SevenNet-0 (machine-learned potential) run on Ba2 Br2 O1 [Cmmm, no. 65] finished: Hill shear modulus = 12.38 GPa, E_Hill = 32.74 GPa, polycrystalline Poisson's ratio ν (Hill average) = 0.322, longitudinal sound velocity v_l (polycrystalline) = 3.166 km s⁻¹, transverse sound velocity v_t of the polycrystalline aggregate = 1.622 km s⁻¹, Debye temperature Θ_D from the average sound velocity = 170.8 K
MACE-MPA-0 (machine-learned potential) run on In5AlP6 [Cm] finished: Hill shear modulus = 31.31 GPa, E_Hill = 82.19 GPa
MACE-MPA-0 (machine-learned potential) run on Al6 Ir5 Rh1 [P4/mmm, no. 123] finished: Hill shear modulus = 109.4 GPa, E_Hill = 286.9 GPa, C11 = 368.0 GPa, C12 = 195.5 GPa, C13 = 198.2 GPa, C33 = 357.1 GPa
MACE-MPA-0 (machine-learned potential) run on Mn2 Mo1 O7 Si1 [Cm, no. 8] finished: Hill shear modulus = 42.00 GPa, E_Hill = 110.4 GPa, polycrystalline Poisson's ratio ν (Hill average) = 0.315, longitudinal sound velocity v_l (polycrystalline) = 6.288 km s⁻¹, transverse sound velocity v_t of the polycrystalline aggregate = 3.271 km s⁻¹, Debye temperature Θ_D from the average sound velocity = 459.9 K
PET-OMat-S (machine-learned potential) run on As1 B1 In1 P1 [Pmm2, no. 25] finished: Hill shear modulus = 26.12 GPa, E_Hill = 70.75 GPa
GFN1-xTB (tight binding) run on ordered Sn0.1Si0.4Ge0.5 [R3m, no. 160] finished: Hill shear modulus = 33.13 GPa, E_Hill = 86.13 GPa, C11 = 119.0 GPa, C12 = 49.18 GPa, C13 = 43.71 GPa, C33 = 133.9 GPa
CHGNet 0.3.0 (machine-learned potential) run on Rh [Fm-3m] finished: Hill shear modulus = 55.89 GPa, E_Hill = 154.9 GPa, C11 = 272.8 GPa, C12 = 203.5 GPa, C44 = 77.03 GPa, polycrystalline Poisson's ratio ν (Hill average) = 0.386 [experiment: shear modulus = 149 GPa, Young's modulus = 379 GPa (fcc), C11 = 413 GPa (fcc, 300 K), C12 = 194 GPa (fcc, 300 K), C44 = 184 GPa (single crystal), Poisson's ratio = 0.26 (fcc)]
PET-MAD-S 1.6+D3(BJ) (machine-learned potential) run on Li1 Na1 Se1 [P4/nmm, no. 129] finished: Hill shear modulus = 20.10 GPa, E_Hill = 49.66 GPa, C11 = 57.32 GPa, C12 = 19.64 GPa, C13 = 17.17 GPa, C33 = 58.52 GPa
MACE-MPA-0 (machine-learned potential) run on Ni2 Si5 [P4/mmm, no. 123] finished: Hill shear modulus = 54.14 GPa, E_Hill = 142.3 GPa, C11 = 164.4 GPa, C12 = 95.68 GPa, C13 = 94.07 GPa, C33 = 285.1 GPa
AM05 run on zinc-blende boron monophosphide [F-43m, no. 216] finished: Hill shear modulus = 158.0 GPa, E_Hill = 359.2 GPa, C11 = 333.2 GPa, C12 = 80.36 GPa, C44 = 183.5 GPa [experiment: shear modulus = 136 GPa, Young's modulus = 362 GPa (polycrystal, nanoindentation), C11 = 315 GPa (293 K), C12 = 100 GPa (293 K), C44 = 160 GPa (293 K)]
SevenNet-l3i5 (machine-learned potential) run on Co1 Ni6 Pd1 [P4/mmm, no. 123] finished: Hill shear modulus = 74.32 GPa, E_Hill = 200.5 GPa, C11 = 281.2 GPa, C12 = 189.8 GPa, C13 = 189.3 GPa, C33 = 287.7 GPa
DFT-LDA run on Ga3 P2 Sb1 [P3m1, no. 156], on the lattice of In3P2Sb (remark: doubtful: the k-mesh, or the interpolation on it, may be too coarse) finished: Hill shear modulus = 23.52 GPa, E_Hill = 51.59 GPa, C11 = 51.85 GPa, C12 = 14.77 GPa, polycrystalline Poisson's ratio ν (Hill average) = 0.097, longitudinal sound velocity v_l (polycrystalline) = 3.658 km s⁻¹
DFT (PBEsol) run on ordered In0.75Al0.25Sb0.25As0.75 [P3m1, no. 156] finished: Hill shear modulus = 24.67 GPa, E_Hill = 64.23 GPa, C11 = 87.48 GPa, C12 = 41.11 GPa, C13 = 30.26 GPa, C33 = 108.2 GPa
DFT (PBEsol) run on ordered HgS0.6Se0.4 [I-4m2, no. 119] finished: Hill shear modulus = 15.01 GPa, E_Hill = 41.36 GPa, C11 = 83.30 GPa, C12 = 35.94 GPa, C13 = 51.16 GPa, C33 = 66.13 GPa
DFT (PBEsol) run on Cu2 Ga1 O4 Sc1 [P-3m1, no. 164] finished: Hill shear modulus = 50.15 GPa, E_Hill = 135.7 GPa, C11 = 215.7 GPa, C12 = 80.74 GPa, C13 = 109.0 GPa
r2SCAN meta-GGA run on ordered PbZr0.5Ti0.5O3 [R3m, no. 160] finished: Hill shear modulus = 32.24 GPa, E_Hill = 89.35 GPa, E − E(Cm) = 2.16 meV/atom, polycrystalline Poisson's ratio ν (Hill average) = 0.386, longitudinal sound velocity v_l (polycrystalline) = 4.661 km s⁻¹ [experiment: PbZr0.5Ti0.5O3 (alloy): shear modulus = 30 GPa (ceramic, sample possibly porous)]
MACE-MPA-0 (machine-learned potential) run on Ag2 Cd1 Se4 Si1 [I-4, no. 82] finished: Hill shear modulus = 12.02 GPa, E_Hill = 33.08 GPa, C11 = 58.91 GPa, C12 = 39.57 GPa, C13 = 38.32 GPa, C33 = 51.29 GPa
PW91 run on w-boron nitride finished: Hill shear modulus = 384.9 GPa, E_Hill = 860.4 GPa, C11 = 930.9 GPa, C12 = 130.8 GPa, C13 = 59.11 GPa [experiment: BN (cubic, F-43m): shear modulus = 409 GPa (isotropic average); BN (α, P63/mmc): Young's modulus = 84.83 GPa (ceramic, 298 K, hot-pressed, parallel to pressing direction)]
PET-MAD-S 1.6 (machine-learned potential) run on Ga4NSb3 [P-43m] finished: Hill shear modulus = 30.67 GPa, E_Hill = 79.12 GPa, C11 = 93.21 GPa, C12 = 47.57 GPa, C44 = 37.38 GPa
SevenNet-0 (machine-learned potential) run on Co1 Mn1 Pd1 [P3m1, no. 156] finished: Hill shear modulus = 93.24 GPa, E_Hill = 251.4 GPa, C11 = 473.8 GPa, C12 = 256.3 GPa, C13 = 130.8 GPa, C33 = 504.7 GPa
PET-OMAD-S (machine-learned potential) run on tantalum monoarsenide (TaAs) [I4_1md, no. 109] finished: Hill shear modulus = 90.30 GPa, E_Hill = 231.8 GPa, C11 = 286.4 GPa, C12 = 157.2 GPa, C13 = 127.3 GPa, C33 = 230.8 GPa
MACE-MPA-0 (machine-learned potential) run on TiTaMoAl9 [Fmm2] finished: Hill shear modulus = 93.64 GPa, E_Hill = 231.9 GPa
r2SCAN meta-GGA run on ordered Cd0.5Zn0.5O [P3m1, no. 156] finished: Hill shear modulus = 24.86 GPa, E_Hill = 69.76 GPa, E − E(R3m) = -8.08 meV/atom, polycrystalline Poisson's ratio ν (Hill average) = 0.403, longitudinal sound velocity v_l (polycrystalline) = 4.948 km s⁻¹
PET-OMAD-S (machine-learned potential) run on AlSb [F-43m] finished: Hill shear modulus = 29.41 GPa, E_Hill = 73.14 GPa, C11 = 74.47 GPa, C12 = 34.09 GPa, C44 = 37.84 GPa, polycrystalline Poisson's ratio ν (Hill average) = 0.244 [experiment: shear modulus = 31.1 GPa (zincblende, isotropic polycrystal average), Young's modulus = 79.4 GPa (zincblende, isotropic polycrystal average), C11 = 89.4 GPa (300 K), C12 = 44.2 GPa (single crystal, 298 K, adiabatic), C44 = 41.55 GPa (sphalerite, 300 K, ultrasonic wave propagation), Poisson's ratio = 0.33 (zincblende)]